BeHgMg2Te4 (space group R3m) | DFT (PBEsol) | energy of formation -0.47 eV per atom
CaBi$_2$HfO$_6$ (calcium bismuth hafnium oxide) (space group No. 146) | hybrid DFT (HSE06) (remark: without LO-TO splitting) | top optical phonon 667 cm⁻¹
intermetallic Co$_4$Ni$_2$AlIn$_5$ (space group No. 139) | BEEF-vdW | energy of formation 0.00 eV per atom
intermetallic Nb$_2$FeMn (space group No. 225) | HSEsol (remark: doubtful) | longitudinal speed of sound in a polycrystal 5.023 km/s | transverse speed of sound in a polycrystal 2.657 km/s | elastic Debye temperature 353.1 K
GaSiO$_3$ (space group No. 162) | rMS-RPBEl | volume 11.7 Å³ per atom
CsZn4BiAs2 (space group P4/mmm), +2% uniaxial strain along [001] | HISS (remark: doubtful) | calculated smallest direct gap 0.410 eV
intermetallic Cu$_5$Ag (space group No. 216) | DFT (r2SCAN) | electron-phonon coupling constant λ 0.249 | electrons' mean free path at 300 K 16.73 nm
InGaAl2P4 (space group Pmm2) | PET-MAD-S 1.6 (machine-learned potential) | energy of formation -0.58 eV per atom
HgZn3SeTeS2 (space group Pmm2) | RS-DDH | calculated band gap 1.00 eV
Mg2GeO4 (space group Fddd) | HSE06+BSE | refractive index at 589 nm with excitons 1.864 [measured: Mg2GeO4 (Fd-3m): refractive index 1.769 (powder, at 589 nm, grain immersion in white light)]
RbPbTlBr$_6$ (rubidium lead thallium bromide) (space group No. 149), +0.75% biaxial strain in the (11-20) plane | PBEsol+D3 (remark: doubtful: it relaxed to a cell whose proportions differ from the given one's by over 8%) | calculated band gap 0.81 eV
tetragonal calcium tungsten oxide, +1.5% biaxial strain in the (001) plane, other dimensions held | DFT (LDA) | energy relative to the unstrained cell 3.541 meV/atom | mean in-plane stress, positive in tension 3.407 GPa
SrMg$_3$O$_4$ (strontium magnesium oxide) (space group No. 65), on the lattice of CaMg3O4 | hybrid DFT (HSE06) | calculated smallest direct gap 5.418 eV
ordered CdSe$_{0.8}$Te$_{0.2}$ (space group No. 160) | hybrid DFT (HSE06) | calculated smallest direct gap 0.873 eV [measured: CdSe0.8Te0.2 (alloy, P63mc): band gap 1.56 eV (film, optical absorption)]
intermetallic YTiNi$_4$Ga$_2$ (space group No. 187) | SevenNet-l3i5 (machine-learned potential) (remark: without LO-TO splitting) | top optical phonon 238 cm⁻¹
Ca$_3$AuAl$_3$Si$_2$ (calcium gold aluminum silicide) (space group No. 189), on the lattice of Ca3NiAl3Si2 | OFR2 | density of states within about 0.2 eV of the Fermi level 0.196 states/eV per atom
GaAl$_6$P$_4$As$_3$ (space group No. 160), -1% biaxial strain in the (11-20) plane | DFT (r2SCAN) (remark: without LO-TO splitting) | top optical phonon 479 cm⁻¹
SrZrN$_2$ (strontium zirconium nitride) (space group No. 166), +3.6% biaxial strain in the (0001) plane | hybrid DFT (HSE06) | lattice constant a 3.484 Å | lattice constant c 17.46 Å | density 5.613 g/cm³ | mean distance to the nearest neighbour 2.406 Å | shortest distance from Sr to its first shell of neighbours 2.673 Å | longest distance from Sr to its first shell of neighbours 2.673 Å [measured: unstrained SrZrN2 (R-3m): a = 3.373, c = 17.676 Å (powder X-ray diffraction)]
intermetallic Ag$_2$In (space group No. 63), +0.75% biaxial strain in the (001) plane | DFT (r2SCAN) | density of states within about 0.2 eV of the Fermi level 0.260 states/eV per atom | energy relative to the unstrained cell 0.776 meV/atom | mean in-plane stress, positive in tension 0.851 GPa
V$_3$C$_2$N (space group No. 71), +0.5% biaxial strain in the (001) plane | DFT (PBEsol) | lowest optical phonon at the zone centre (negative if imaginary) 100.2 cm⁻¹
Sc$_3$VO$_4$Br$_4$ (space group No. 42), at 3 GPa | vdW-DF | largest spin moment on one atom 1.864 μB
Ga3AlPN3 (space group Pm) | DFT (PBEsol) | bulk modulus 149 GPa
Ga3PSb2 (space group Pmm2) | DFT (LDA) (remark: doubtful: it includes the strain energy of another functional's geometry) | energy of formation -0.19 eV per atom
CsRbSb2F8 (space group C2) | hybrid DFT (HSE06) | calculated smallest direct gap 5.679 eV